Within DFT (PBEsol), InGaAl2O6 (space group No. 146) (under an applied pressure of 5 GPa) is found to have a hole effective mass mh* harmonically averaged over directions of 1.772 m₀.

Within r2SCAN meta-GGA, L10 NiZn (space group No. 123) is found to have a D(E) averaged from about 0.2 eV below to about 0.2 eV above EF of 0.301 states/eV per atom and a ⟨vF⟩ of 7.275 10⁵ m/s.

Within rigid-ion Morse (force field), cubic SrSnO3 (space group Pm-3m) is found to have a cell volume per atom of 13.5 Å^3/atom. Measurements on SrSnO3 (Pnma) find a volume of 13.07 Å³/atom (diffraction).

Within PET-OMat-S (machine-learned potential), palladium monosilicide (space group No. 225) (under an applied pressure of 1.5 GPa) is found to have a cell volume per atom of 15.9 Å^3/atom. Experiment gives PdSi (Pnma) at ambient pressure a volume of 14.51 Å³/atom (diffraction).

IrPtCuAl3 (space group No. 47) was studied in PET-OMAD-S (machine-learned potential), where its cell volume per atom equals 16.0 Å^3/atom.

Ti3PtSi4 (space group No. 6) ((001) in-plane biaxial strain of +1.6%) was studied in MACE-MPA-0 (machine-learned potential), where its total energy per atom referenced to zero strain equals 3.575 meV per atom and its mean in-plane normal stress in the tension-positive convention equals 2.522 GPa.

Within r2SCAN meta-GGA, high quartz (silica) ((0001) in-plane biaxial strain of -2.4%) (remark: doubtful) is found to have a hole effective mass mh* harmonically averaged over directions of 2.233 m₀.

Cr2SeTe (space group P-3m1) was studied in DFT (PBE), where its max. atomic spin moment ms equals 3.451 Bohr magnetons.

ThB12 (space group Fm-3m) (at 10 GPa) was studied in r2SCAN meta-GGA, where its cell volume per atom equals 8.1 Å^3/atom.

Within DFT (PBE), ZrGe2O6 (space group No. 21) (remark: doubtful) is found to have a hole effective mass mh* harmonically averaged over directions of 2.926 m₀.

Within DFT-LDA, GeSi9 (space group No. 8) (under an applied pressure of 3 GPa) is found to have a hole effective mass mh* harmonically averaged over directions of 0.211 m₀.

Within optB88-vdW, Li3NbS4 (space group No. 215) ((001) in-plane biaxial strain of +2.25%) (remark: doubtful) is found to have a CBM effective mass of 1.95 m₀.

Zn2Ga3AlO8 (space group R-3m) (-0.75% biaxial strain in the (0001) plane) was studied in DFT (PBEsol), where its cell volume per atom equals 10.1 Å^3/atom.

Within RPBE, silicon carbide (space group No. 5) is found to have a D(E) averaged from about 0.4 eV below to about 0.4 eV above EF of 0.149 states/eV per atom.

A sheet of GaSe (on the lattice of GaS) was studied in RPBE, where its ionization potential equals 5.60 eV.

Pd2NiB3 (space group No. 63) (uniaxial strain ε = +3% along [010]) was studied in r2SCAN meta-GGA, where its calculated bandgap energy equals 0.00 eV.